Q: What does PBE+D3(BJ) give for trigonal ordered InSe0.5S0.5 (P-3m1)?
A: The calculated bandgap energy is 0.58 eV.

Q: What does RPBE give for CuAl5O8 (Pmna)?
A: The calculated bandgap energy is 0.44 eV.

Q: What does HSE06@PBE give for monoclinic Al4TeSeS2 (Pm)?
A: The calculated bandgap energy is 2.33 eV.

Task: estimate the DFT (PBEsol) result for a (0001) slab of ScHf3 (thickness ≈ 10 Å, Zr substituted for the outermost Hf).
Answer: calculated bandgap energy 0.00 eV

Task: estimate the HSE06@PBE result for a (10-10)-oriented surface of hexagonal ordered Si0.5Ge0.5 (P63mc) (10.2 Å slab, dangling bonds saturated with H).
Answer: calculated bandgap energy 1.38 eV
Experimentally, Si0.5Ge0.5 (alloy, amorphous) has an optical gap of 1.45 eV (film, hydrogenated a-Si,Ge:H, about 50 at.% Ge, glow discharge, Tauc plot).

Q: What does DFT (PBE) give for orthorhombic Re2AlB2 (Cmmm)?
A: The calculated bandgap energy is 0.00 eV.

Q: What does DFT (PBE) give for a (0001) slab of Cu (thickness ≈ 13 Å, Ir substituted for the outermost Cu)?
A: The calculated bandgap energy is 0.00 eV.

Task: estimate the PW91 result for the (010) surface of Mo2GeSi3 (Amm2) (9.1 Å film).
Answer: calculated bandgap energy 0.00 eV

Task: estimate the DFT (PBE) result for a (010)-oriented surface of marcasite-type RuSb2 (13.3 Å thick film).
Answer: calculated bandgap energy 0.00 eV
Experimentally, bulk RuSb2 (Pnnm) has a band gap of 0.33 eV (electrical transport).

Task: estimate the DFT-LDA result for SnSe2 (Fd-3m).
Answer: calculated bandgap energy 0.21 eV
When SnSe2 (P-3m1) is measured, the band gap is 1.02 eV.

Q: What does PBE+D3(BJ) give for a (010)-oriented surface of monoclinic GeSi2N4 (P21/m) (4.4 Å thick film)?
A: The calculated bandgap energy is 0.73 eV.

Q: What does PBE+D3 give for Au3CuSn4 (C2/m)?
A: The calculated bandgap energy is 0.00 eV.

Task: estimate the HSE06 hybrid DFT result for monoclinic ordered Si2.5Ge0.5N4 (Pm).
Answer: calculated bandgap energy 5.47 eV

Q: What does DFT (PBE) give for a (110)-oriented surface of cubic LaH3 (Fm-3m) (5.8 Å thick film)?
A: The calculated bandgap energy is 0.65 eV.
Experiment gives bulk LaH3 (Fm-3m) an optical gap of 1.87 eV.

Q: What does HSE06 hybrid DFT give for orthorhombic KNaAu2S2 (Amm2)?
A: The calculated bandgap energy is 2.91 eV.

Q: What does DFT (PBE) give for orthorhombic SrLaSn8 (Amm2)?
A: The calculated bandgap energy is 0.00 eV.

Task: estimate the DFT (PBE) result for In3Al2As2P3 (Cm).
Answer: calculated bandgap energy 0.76 eV

Q: What does DFT (PBEsol) give for the (010) surface of BaIn2Al2 (Imm2) (9.5 Å film)?
A: The calculated bandgap energy is 0.00 eV.

Task: estimate the HSE06@PBE result for a (101)-oriented surface of rutile MgF2 (5.2 Å thick film).
Answer: calculated bandgap energy 8.31 eV
Experimentally, bulk MgF2 (P42/mnm) has an optical gap of 11.8 eV (single crystal).

Task: estimate the revTPSS result for an ultrathin sheet of GeP.
Answer: calculated bandgap energy 1.69 eV

Q: What does rVV10 give for a (100)-oriented surface of tetragonal ThCo2Si2 (I4/mmm) (6.0 Å thick film)?
A: The calculated bandgap energy is 0.00 eV.

Q: What does HSE06@PBE give for a (100)-oriented surface of monoclinic ZnSiO3 (C2/m) (17.8 Å thick film)?
A: The calculated bandgap energy is 3.11 eV.

Task: estimate the GLLB-SC result for thortveitite (Sc2Si2O7) (C2/m).
Answer: calculated bandgap energy 8.04 eV

Task: estimate the HSE03 result for the (11-20) surface of CdZnS2 (P3m1) (5.9 Å film).
Answer: calculated bandgap energy 3.19 eV